DFT results

GW (G₀W₀@HSE06) predicts that trigonal ordered In0.5Al0.5Sb0.5As0.5 [P3m1] has a calculated bandgap of 0.87 eV.
rev-vdW-DF2 gives orthorhombic tantalum niobium tin selenide (Ta2NbSnSe8) [Pmm2] a formation energy per atom of -0.59 eV atom⁻¹.
r2SCAN meta-GGA gives Sc2HfZr3Al6 [C2] a formation energy per atom of -0.47 eV atom⁻¹.
DFT (PBEsol) predicts that cubic thallium ytterbium fluoride (TlYbF3) [Pm-3m] (in the CsYbF3 lattice) has an E_onset (α = 10 μm⁻¹) of 4.537 eV, a power reflection coefficient at 589 nm of 8.946 %, a refractive index n (λ = 589 nm) of 1.853, a k at 589 nm of 0.000, a refractive index n (λ = 193 nm) of 2.068 and a k at 193 nm of 0.940.
r²SCAN+D3(BJ) gives rhombohedral carbon disulfide (CS2) [R-3c] a calculated lowest direct band-gap energy E_dir of 3.236 eV.
DFT (PBEsol) predicts that monoclinic Na6AsPS8 [Pm] (uniaxial strain ∥ [001]: -1%) (remark: doubtful) has a direction-averaged hole mass mh (harmonic mean) of 3.799 m_0.
mBEEF predicts that A15 Cr3Ir (ε_biax = -1.5% in the (001) plane) has a V/N of 11.6 Å³ per atom. When unstrained Cr3Ir (Pm-3n) is measured, the volume is 12.85 Å³/atom (diffraction).
MACE-MPA-0 (machine-learned potential) predicts that rhombohedral ordered Zr0.5Hf0.5O2 [R-3m] has a V/N of 11.2 Å³ per atom.
r2SCAN meta-GGA gives trigonal Pb7SiC4 [P3m1] a formation energy per atom of 0.78 eV atom⁻¹.
MS-PBEl gives rhombohedral strontium ruthenium selenide (Sr3RuSe6) [R-3c] (remark: doubtful: it includes the strain energy of another functional's geometry) a formation energy per atom of -1.03 eV atom⁻¹.
PET-OMat-S (machine-learned potential) predicts that rhombohedral intermetallic Nb6Fe7 [R-3m] (at p = 4 GPa) has a V/N of 13.8 Å³ per atom.
rVV10 predicts that LuScH2ClI3 [P3m1] has a V/N of 23.2 Å³ per atom.
HSE06 hybrid DFT gives monoclinic BaHfSb2O8 [C2/m] (in the BaHfAs2O8 lattice) (remark: doubtful) a direction-averaged hole mass mh (harmonic mean) of 2.551 m_0.
r²SCAN+D3(BJ) gives Sn [Cmcm] (remark: doubtful: the gap is so narrow that the bands may be crossed or inverted) a calculated bandgap of 0.14 eV. In the lab, Sn (α, Fd-3m) shows a band gap of 0.0 eV (0 K).
rMS-RPBEl predicts that hexagonal close-packed nickel ([0001], [1-100] shear strain component = +1.5%) has a net magnetization of 0.69 μ_B/atom. Experiment gives unstrained Ni (fcc, Fm-3m) a saturation moment per atom of 0.6 μB.
r²SCAN+D3(BJ) gives monoclinic arsenic monoselenide (AsSe) [P21/c] (uniaxial strain ∥ [010]: -2%) an effective mass of electrons of 0.62 m_0.
Stillinger-Weber (force field) predicts that Cd3Hg2ZnTe6 [P3m1] (+0.8% biaxial strain in the (0001) plane) has a V/N of 33.1 Å³ per atom.
rev-vdW-DF2 predicts that trigonal indium selenide bromide (InSeBr) [P3m1] has a calculated lowest direct band-gap energy E_dir of 1.524 eV.
MACE-MPA-0 (machine-learned potential) gives trigonal Al6NP4As [P3m1] a formation energy per atom of -0.59 eV atom⁻¹.
DFT (PBEsol) gives tetragonal intermetallic WFeIr6 [P4/mmm] a S-wave velocity of the polycrystalline material of 3.219 km s⁻¹ and a Debye temperature from elastic constants of 441.9 K.
PET-OMat-S+D3(BJ) (machine-learned potential) predicts that orthorhombic BaBF5 [Pmn21] (ε_biax = +0.5% in the (001) plane) has an energy relative to the unstrained structure of 0.183 meV/atom and a ⟨σ∥⟩ (tension positive) of 0.414 GPa.
SevenNet-0 (machine-learned potential) gives orthorhombic intermetallic Cs2AuBi [Cmcm] a V/N of 45.1 Å³ per atom.
DFT (PBEsol) predicts that hexagonal ordered AlSb0.5As0.5 [P-6m2] has a V/N of 20.5 Å³ per atom.
PET-OMat-S (machine-learned potential) gives cubic intermetallic NbCu7 [Fm-3m] a Voigt–Reuss–Hill shear modulus of 37.39 GPa, a Young's modulus E in the Hill approximation of 102.8 GPa, a C11 of 163.6 GPa, a C12 of 123.7 GPa, a C44 of 56.86 GPa and a ν_VRH of 0.375.